Within HSE06, SrPbBiTaO6 (space group Amm2) (Amm2 order with 0% unlike pairs) (remark: doubtful: it includes the strain energy of another functional's geometry) is found to have an energy relative to the Amm2 order with 100% unlike pairs of -5.344 meV/atom.
Within LDA, Ag3CuCo2Sn2 (space group No. 38) (+3% axial strain in the [100] direction) is found to have a net moment of 0.26 μB per atom.
Within rigid-ion Morse (force field), monoclinic Li2ZrO3 (space group C2/c) is found to have a volume of 10.1 Å³ per atom.
Within PBE, C49 TiSi2 (space group No. 63) (+1.5% (010) biaxial strain, out-of-plane dimension fixed) is found to have a mean distance to the nearest neighbour of 2.534 Å, a shortest distance from Si to its first shell of neighbours of 2.420 Å and a longest distance from Si to its first shell of neighbours of 2.840 Å.
NbTi2W3N6 (space group No. 156) was studied in rev-vdW-DF2, where its density of states within about 0.4 eV of the Fermi level equals 0.409 states/eV per atom.
V3W4N7 (space group No. 156) was studied in PBEsol, where its volume equals 9.4 Å³ per atom.
Within PET-OMAD-S (machine-learned potential), InNbO4 (space group No. 65) (P = 15 GPa) is found to have a volume of 11.5 Å³ per atom. Measurements on InNbO4 (P2/c) at ambient pressure find a volume of 11.96 Å³/atom (diffraction).
2H-WSe2 (P = 6 GPa) was studied in PBE+D3(BJ) (remark: without LO-TO splitting), where its top optical phonon equals 317 cm⁻¹. Experimentally, WSe2 (P63/mmc) at ambient pressure has a highest zone-centre phonon of 310 cm⁻¹ (resonant Raman scattering).
Within PBEsol, PbCaTi2O6 (space group No. 160) (-2% (0001) biaxial strain) is found to have a lattice constant a of 5.387 Å, a lattice constant c of 13.86 Å, a density of 6.278 g/cm³, a mean distance to the nearest neighbour of 1.983 Å, a shortest distance from O to its first shell of neighbours of 1.856 Å and a longest distance from O to its first shell of neighbours of 2.036 Å.
Within MACE-MPA-0 (machine-learned potential), CsBiNb2O7 (space group No. 123) is found to have an elastic constant C44 of 18.79 GPa, a Poisson's ratio (Hill average) of 0.300, a longitudinal speed of sound in a polycrystal of 4.549 km/s, a transverse speed of sound in a polycrystal of 2.431 km/s and an elastic Debye temperature of 318.7 K.
ilmenite-type CaSnO3 (+1% uniaxial deformation along [0001], cell otherwise fixed) was studied in PBEsol (remark: without LO-TO splitting), where its top optical phonon equals 594 cm⁻¹.
KVSiO4 (space group No. 173) was studied in r2SCAN, where its net moment equals 0.29 μB per atom.
Within PBEsol, CaAl2ZrO6 (space group No. 123) is found to have a hole mass (harmonic mean over directions) of 0.761 m_e.
HfGeSi2O8 (space group P3m1) (at 3 GPa) was studied in r2SCAN, where its mean electron mass equals 0.62 electron masses.
PtAuIn2Ge2 (space group R-3m) was studied in PBE, where its density equals 9.590 g/cm³, its mean distance to the nearest neighbour equals 2.729 Å, its lattice constant a equals 4.373 Å and its mean distance from the In site to its 7 nearest neighbours equals 2.956 Å.
beta-FeB (-1.6% (001) biaxial strain) was studied in LDA, where its net moment equals 0.53 μB per atom. Measurements on FeB (Pnma) find a net moment of 0.55 μB/atom (from magnetic isotherms, on a polycrystal).
WMo3S6Se2 (space group Pm) was studied in PET-OMat-S+D3(BJ) (machine-learned potential), where its volume equals 18.1 Å³ per atom.
InGaAlAs3 (space group No. 156) was studied in LDA (remark: doubtful: it includes the strain energy of another functional's geometry), where its energy of formation equals -0.32 eV per atom.
Ga3PAs2 (space group No. 156) was studied in PBE0@PBE, where its calculated band gap equals 1.99 eV.
Cs2Pb2Br3Cl3 (space group No. 166) (-1% (0001) biaxial strain) was studied in HSE06@PBE, where its calculated band gap equals 2.21 eV. Measurements on unstrained CsPbBr1.5Cl1.5 (alloy, Pnma) find a band gap of 2.72 eV.
Within PET-OMat-S (machine-learned potential), NbMo2N3 (space group No. 187) (-0.5% (10-10) biaxial strain) is found to have an energy relative to the unstrained cell of 0.955 meV/atom and a mean in-plane stress, positive in tension of -3.106 GPa.
Fe3Ni (space group Fm-3m) (at 3 GPa) was studied in LDA, where its density of states within about 0.2 eV of the Fermi level equals 1.280 states/eV per atom, its mean Fermi velocity equals 1.918 10⁵ m/s, its spin polarisation near the Fermi level equals -58.06 % and its largest spin moment on one atom equals 2.568 μB.
Within MACE-MPA-0 (machine-learned potential), ordered AlAs0.8Sb0.2 (space group No. 8) is found to have an elastic Debye temperature of 334.1 K.
Within r2SCAN, ordered Si0.5Ge0.5 (space group No. 194) is found to have a density of states within about 0.2 eV of the Fermi level of 0.341 states/eV per atom, a mean Fermi velocity of 11.58 10⁵ m/s, a shear modulus (Hill average) of 33.18 GPa, a Young's modulus (Hill average) of 87.58 GPa, an energy relative to the Cm structure of 463.0 meV/atom and a Poisson's ratio (Hill average) of 0.320.
Within PET-MAD-S 1.6 (machine-learned potential), Cd6S2Se3Te (space group No. 156) is found to have an elastic constant C44 of 13.08 GPa, a Poisson's ratio (Hill average) of 0.358, a longitudinal speed of sound in a polycrystal of 3.619 km/s, a transverse speed of sound in a polycrystal of 1.703 km/s and an elastic Debye temperature of 186.7 K.
A sheet of V2Te2P was studied in PBEsol, where its energy of formation equals -0.51 eV per atom.
Within PBE, ordered ZnSe0.5Te0.5 (space group No. 156) (-1% (10-10) biaxial strain) is found to have a calculated band gap of 0.44 eV. When unstrained ZnSe0.5Te0.5 (alloy, F-43m) is measured, the band gap is 2.3 eV.
Within PBE, LiCaAgAl (space group No. 216) (P = 2.5 GPa) is found to have a density of states within about 0.2 eV of the Fermi level of 0.555 states/eV per atom and a mean Fermi velocity of 4.691 10⁵ m/s.
Within PBE+U, Gd2PtAl6Si4 (space group No. 166) is found to have an energy of formation of -0.52 eV per atom.
Zn4ZrSb2As2 (space group No. 123) was studied in MACE-MPA-0 (machine-learned potential) (remark: without LO-TO splitting), where its top optical phonon equals 203 cm⁻¹.
Within HSE06@PBE, spinel Sn3N4 (space group No. 227) (P = 6 GPa) is found to have a calculated band gap of 1.86 eV. As measured, Sn3N4 (γ, spinel, Fd-3m) at ambient pressure has a band gap of 1.55 eV.
AgCl (space group No. 216) was studied in rev-vdW-DF2, where its calculated smallest direct gap equals 1.084 eV. Measurements on AgCl (Fm-3m) find a smallest direct gap of 5.15 eV (single crystal, direct transition at zone centre).